{"formula": "MoGeO2", "sg": "P3m1", "xc": "rev-vdW-DF2", "reflectivity at 589 nm [%]": 74.58, "index of refraction at 589 nm": 1.298, "imaginary part of the refractive index at 589 nm": 3.892, "index of refraction at 193 nm": 2.196, "imaginary part of the refractive index at 193 nm": 1.445}
{"formula": "Ga2S2Te", "sg": "R-3m", "xc": "r2SCAN+D4", "theoretical energy band gap [eV]": 0.00}
{"formula": "LaFBr2", "sg": "P63/mmc", "xc": "rev-vdW-DF2", "theoretical min. direct gap [eV]": 3.528}
{"formula": "Tl4SrBaTe4", "sg": "P2/m", "xc": "rVV10", "remark": "without LO-TO splitting", "highest-frequency Γ mode without LO–TO splitting [1/cm]": 116}
{"formula": "LiGaO2", "sg": "R-3m", "xc": "MS2", "remark": "doubtful", "hole effective mass (harmonic mean over directions) [m_e]": 1.383}
{"formula": "chalcopyrite CuGaS2", "sg": "I-42d", "xc": "HSE06", "theoretical energy band gap [eV]": 2.20, "expt.": "band gap = 2.46 eV (single crystal, 110 K, direct, A transition, E parallel c, stoichiometric yellow crystal, reflection)"}
{"formula": "Al3RuHf2", "sg": "P63/mmc", "xc": "PBEsol", "remark": "without LO-TO splitting", "highest-frequency Γ mode without LO–TO splitting [1/cm]": 497}
{"formula": "CuPt4CoRu2", "sg": "P4/mmm", "case": "(001) in-plane biaxial strain of -0.5%", "xc": "PET-OMat-S (machine-learned potential)", "strain energy per atom [meV per atom]": 0.733, "mean in-plane stress σ∥ (positive = tensile) [GPa]": -1.679}
{"formula": "YHCl2", "sg": "P63/mmc", "xc": "r2SCAN+D3(BJ)", "mean atomic volume [Å3/atom]": 19.5}
{"formula": "HfSiO4", "sg": "Cmmm", "xc": "PET-OMat-S (machine-learned potential)", "G_Hill [GPa]": 130.8, "VRH Young's modulus [GPa]": 332.1, "Voigt-Reuss-Hill Poisson ratio ν_VRH": 0.270, "speed of sound (longitudinal, polycrystalline) [km s⁻¹]": 7.566, "shear sound speed (polycrystalline) [km s⁻¹]": 4.250, "ΘD (elastic) [K]": 646.2, "expt.": "HfSiO4 (I41/amd): Young's modulus = 297 GPa (powder, nanoindentation)"}
{"formula": "SrMgSSe", "sg": "R3m", "xc": "MACE-MPA-0 (machine-learned potential)", "E_f [eV atom⁻¹]": -1.66}
{"formula": "NpSb2", "sg": "Cmce", "xc": "PBEsol", "mean atomic volume [Å3/atom]": 25.8}
{"formula": "Ga2B3N5", "sg": "Cm", "case": "(010) in-plane biaxial strain of -0.75%", "xc": "HSE06", "longest N bond length in the first coordination shell [Å]": 1.673, "strain perpendicular to the (010) plane [%]": 0.291}
{"formula": "Al2TiTa2W3", "sg": "Pm", "xc": "HSE06", "electronic density of states near the Fermi level (within about 0.2 eV) [states/eV per atom]": 0.622}
{"formula": "Mo2ZrO8", "sg": "P-3m1", "xc": "LDA", "theoretical energy band gap [eV]": 3.01}
{"formula": "HgZn4SeTe4", "sg": "P1", "case": "(001) in-plane biaxial strain of +0.8%", "xc": "vdW-DF-cx", "hole effective mass (harmonic mean over directions) [m_e]": 0.154}